Calculated properties

Crystal	Symmetry	System	Method	Result
LiAgAu2Ti2O6	Ama2	-	DFT-r2SCAN	total magnetic moment per atom 0.00 Bohr magnetons per atom
Ca7In2O10	P-1	-	DFT-HSE06	computed minimum vertical gap between the valence and conduction bands 4.70 eV
orthorhombic LaYO3	Pnma	site: Y	PBEsol ΔSCF, scaled to measurement	est. first 4f-to-5d transition energy of Ce(III) in absorption 2.65 eV
Li3Zn4NbS8	P2	(021) surface	DFT-r2SCAN	surface energy γ 0.45 J/m²
Hf2CI2	P21/m	(20-1) facet	r2SCAN+rVV10	workfunction 3.97 eV
TlAsO4	Cmcm	-	DFT-HSE06	computed minimum vertical gap between the valence and conduction bands 2.45 eV; computed band gap in the presence of spin-orbit coupling 2.05 eV
ThPd3	P63/mmc	(0001) facet	RPA, on RPBE's structures	CO adsorption energy (RPA) -0.60 eV
BaCuN	C2/c	-	r2SCAN+rVV10	crystallographic density Dx 5.86 g/cc; formation energy ΔEcp relative to the most competing phases -27 meV/atom; cohesive energy 4.24 eV/atom; DOS at the Fermi level 0.03 per eV per atom